Simulation summary

BaSr2AlO (P4/mmm) was studied in r2SCAN+rVV10, where its Ba-5d N(EF) per eV per Ba atom equals 0.54, its Sr-4d N(EF) per eV per Sr atom equals 0.26, its Al-3p N(EF) per eV per Al atom equals 1.07 and its O-2p N(EF) per eV per O atom equals 0.006. Within r2SCAN, CaCrMnC2 (I-4m2) is found to have a shear elastic modulus of 49.1 GPa, a Young modulus of 128 GPa, a Poisson's ratio σ of 0.30, a ρ of 4.38 g/cc, a bulk modulus −V(∂P/∂V) of 103 GPa and a universal anisotropy of 6.4. Sc5GaSb2 (I4/mcm) was studied in r2SCAN, where its size of the Sb NMR quadrupolar coupling CQ equals 154 MHz and its highest pure quadrupole resonance frequency of antimony equals 40.9 MHz. Within r2SCAN, quaternary Heusler MnCoRhSn (F-43m) is found to have a saturation magnetisation μ_0M_s of 1.04 T and an electron spin polarisation at εF of 43 %. Experimentally, it has a saturation moment per atom of 1.208 μB (5 K, SQUID magnetometry). Within r2SCAN, Hf2GaSb3 (P-4m2) is found to have a V/N of 22.1 Å³ per atom. Ruthenium-99 Mössbauer spectra of Eu5Ru2O12 (C2/m) was studied in r2SCAN, where its Ru Mössbauer isomer shift with respect to ruthenium metal equals -0.08 mm/s, its electric quadrupole interaction parameter eQV_zz for ruthenium equals -0.14 mm/s, its electric field gradient Vzz at Ru equals -1.81 ×10²¹ V/m² and its quadrupole asymmetry parameter for ruthenium equals 0.94. Pt8Cu2Ga (C2/m) was studied in r2SCAN, where its density of states at the Fermi level equals 0.68 per eV per atom. Within r2SCAN+rVV10, K2InBiO (P21/m) is found to have a mean Bader basin volume V_Bader of K of 23.1 Å3, a mean Bader basin volume V_Bader of In of 23.6 Å3, a mean Bader basin volume V_Bader of Bi of 56.9 Å3 and a mean Bader basin volume V_Bader of O of 20.5 Å3. VAgAl (P4/nmm) was studied in r2SCAN, where its V/N equals 15.1 Å³ per atom. C17H17NO2S (P21) was studied in r2SCAN+rVV10, where its calculated band-gap energy equals 3.41 eV. Within r2SCAN, Pd5Pt3 (I-4m2) is found to have an absolute value of the spin moment μS at the Pd site (SOC included) of 0.18 μ_B, an absolute value of the spin moment μS at the Pt site (SOC included) of 0.18 μ_B and a net μ_spin (SOC) of 1.37 μB per formula unit. Within r2SCAN, ScMn2 (Fd-3m) is found to have a d ln M/d ln V of 0.88 and a bulk modulus −V(∂P/∂V) of 62.6 GPa. Within r2SCAN, TiMnC (P-62m) is found to have an average QTAIM charge of Ti of 1.50 e, an average QTAIM charge of Mn of 0.14 e and an average QTAIM charge of C of -1.64 e. Within r2SCAN, La5Gd3O12 (P1) is found to have a hole eff. mass (3° from [011]) of 4.1 mₑ, a m* of holes at 20° from the normal to (100) of 12 mₑ and a hole eff. mass (20° from [01−1]) of 14 mₑ. Within r2SCAN+rVV10, Ag2HgGeTe4 (I-4) is found to have an incompressibility of 46 GPa. Within r2SCAN+rVV10, RbRaVS4 (P21/m) is found to have a valence-band separation Ev1 − Ev2 of 0.04 eV.